Simulation summary

| formula | symmetry | case | functional | result | observed |
|---|---|---|---|---|---|
| Cu2 S4 Si1 Sr1 | I-42m | +2.4% biaxial strain in the (001) plane | HISS | calculated Eg (direct) 2.839 eV; strain energy 5.454 meV atom⁻¹; mean in-plane normal stress in the tension-positive convention 1.917 GPa | unstrained Cu2 S4 Si1 Sr1 (P31): smallest direct gap = 3.4 eV (powder, diffuse reflectance) |
| Cd1 Na1 Te2 Tl1 | C2/m | - | TPSSh | calculated Eg (direct) 1.660 eV | - |
| Bi2 O1 S2 | P4/nmm | +4.5% shear strain between [001] and [100] | rVV10 | calculated Eg (direct) 0.881 eV | Bi2 O1 S2 (P4/nmm): optical gap = 0.99 eV (from a Tauc plot that assumes a direct transition, at an unstated temperature, by diffuse reflectance, on a powder) |
| Ruddlesden-Popper distrontium titanate | - | +0.5% biaxial strain in the (110) plane | HSE06 | calculated Eg (direct) 3.738 eV; strain energy 0.461 meV atom⁻¹; mean in-plane normal stress in the tension-positive convention 1.396 GPa | - |
| Ag1 H6 Na1 Pt1 | P312 | - | M06-SX | calculated Eg (direct) 4.239 eV | - |
| Hf2 S5 Sn1 Te1 | P1 | - | SOGGA | calculated Eg (direct) 0.759 eV | - |
| Ag1 Cd1 Cu1 Sn1 Te4 | I-4 | - | r2SCAN0 | calculated Eg (direct) 1.511 eV | - |
| zinc-blende CdS | F-43m | +1% biaxial strain in the (110) plane, other dimensions held | DD-PBE0 | calculated Eg (direct) 2.018 eV | unstrained CdS (cubic, F-43m): band gap = 2.41 eV |
| F6 Sn1 Sr1 | Fm-3m | - | DD-RSH-CAM | calculated Eg (direct) 13.62 eV | - |
| F1 Li2 O2 Rh1 | P-3m1 | - | HSE06 | calculated Eg (direct) 3.712 eV | - |
| Al4PSb3 | P-4m2 | - | HSE12s | calculated Eg (direct) 1.394 eV | - |
| Br1 Cl1 La2 O2 | P4mm | - | HSE06 | calculated Eg (direct) 5.586 eV | - |